vdW-DF2 run on L12 Fe3Ga, biaxial ε∥ = -1%, (001) plane finished: volume = 12.9 Å³/atom; vs expt.: unstrained Fe3Ga (Pm-3m): volume 12.45 Å³/atom (diffraction)
rVV10 run on hexagonal GdHBr2 (P6_3/mmc, no. 194) finished: net moment = 1.75 μB/atom
LDA run on rhombohedral Al5AsSb4 (R3m, no. 160) finished: volume = 27.5 Å³/atom
PBEsol run on LiAlI4 (I-4), -1.5% biaxial strain in the (100) plane finished: computed band gap = 3.49 eV
LDA run on rhombohedral AlRhF6 (aluminum rhodium fluoride) (R-3, no. 148) (remark: doubtful) finished: mean electron mass = 5.02 m_e
HSEsol run on Si5C (P3m1), at 2 GPa (remark: without LO-TO splitting) finished: top optical phonon = 772 cm-1
mBEEF run on tetragonal Pb2TiHfO6 (lead titanium hafnium oxide) (P4mm, no. 99) (remark: doubtful: it relaxed to a cell whose proportions differ from the given one's by over 8%) finished: computed band gap = 2.22 eV
PBEsol run on CoPt4Ni (P4/mmm), +1.5% uniaxial strain along [100] finished: volume = 13.7 Å³/atom
r2SCAN run on orthorhombic Ba2PtO4 (barium platinum oxide) (Pbam, no. 55) finished: hole mass (harmonic mean over directions) = 2.583 m_e
MACE-MPA-0 (machine-learned potential) run on orthorhombic Cd2HgZnSe2S2 (Pmm2, no. 25) finished: transverse speed of sound in a polycrystal = 1.692 km/s, elastic Debye temperature = 189.5 K
r2SCAN run on rhombohedral Na3InCl6 (sodium indium chloride) (R-3, no. 148) finished: static permittivity = 6.2
MACE-MPA-0 (machine-learned potential) run on tetragonal intermetallic Ru2GaAl (P4/mmm, no. 123) finished: energy of formation = -0.48 eV/atom
PBEsol run on trigonal ZrGe2O6 (P-31m, no. 162), [11-20], [0001] shear strain component = +2.25% finished: static permittivity = 22.5
r2SCAN run on rhombohedral Ta2Nb2C3 (tantalum niobium carbide) (R3m, no. 160) (remark: doubtful) finished: phonon-limited resistivity at 300 K = 77.1 μΩ cm
PET-MAD-S 1.6 (machine-learned potential) run on cubic Li3NbTe4 (lithium niobium telluride) (P-43m, no. 215) finished: bulk modulus = 8 GPa
SOGGA run on monoclinic Sr3Ca5As4 (strontium calcium arsenide) (C2, no. 5), [010], [001] shear strain component = +3.38% finished: lowest optical phonon at the zone centre (negative if imaginary) = 36.52 cm⁻¹
PBEsol run on hexagonal intermetallic Sc3NiGa2Al3 (P-62m, no. 189) finished: volume = 16.7 Å³/atom
PBEsol run on monoclinic gallium oxide, (100) in-plane biaxial strain of +2.4%, no out-of-plane cell relaxation finished: computed smallest direct gap = 1.900 eV; vs expt.: unstrained Ga2O3 (β, C2/m): smallest direct gap 4.9 eV (ARPES)
PBEsol run on tetragonal MnPdCuGe2 (manganese palladium copper germanide) (I-4m2, no. 119) finished: lowest optical phonon at the zone centre (negative if imaginary) = -31.67 cm⁻¹
PBEsol run on trigonal MgCdZnO3 (magnesium cadmium zinc oxide) (P3m1, no. 156), biaxial ε∥ = -1.5%, (0001) plane finished: volume = 13.0 Å³/atom
SevenNet-l3i5 (machine-learned potential) run on cubic Sc3SiC (Pm-3m, no. 221) finished: bulk modulus = 113 GPa
r2SCAN run on monoclinic MoGeSi (C2/m, no. 12) finished: density of states within about 0.2 eV of the Fermi level = 0.088 states/eV per atom, Drude plasma energy (mean over directions) = 2.208 eV, resistivity times mean free path, ρλ (mean over directions) = 60.21 10⁻¹⁶ Ω m²
r2SCAN run on orthorhombic intermetallic AgMg3Zn2 (Amm2, no. 38) finished: density of states within about 0.4 eV of the Fermi level = 0.248 states/eV per atom, highest zone-centre vibration of the computed cell = 300.1 cm⁻¹, energy of mixing from AgZn5 and AgMg5 in the P-62m structure = -34.86 meV/atom
PET-OMat-S (machine-learned potential) run on tetragonal intermetallic BaMg2Cu2 (I4/mmm, no. 139), uniaxial strain ε = -1.5% along [001] (remark: without LO-TO splitting) finished: top optical phonon = 227 cm-1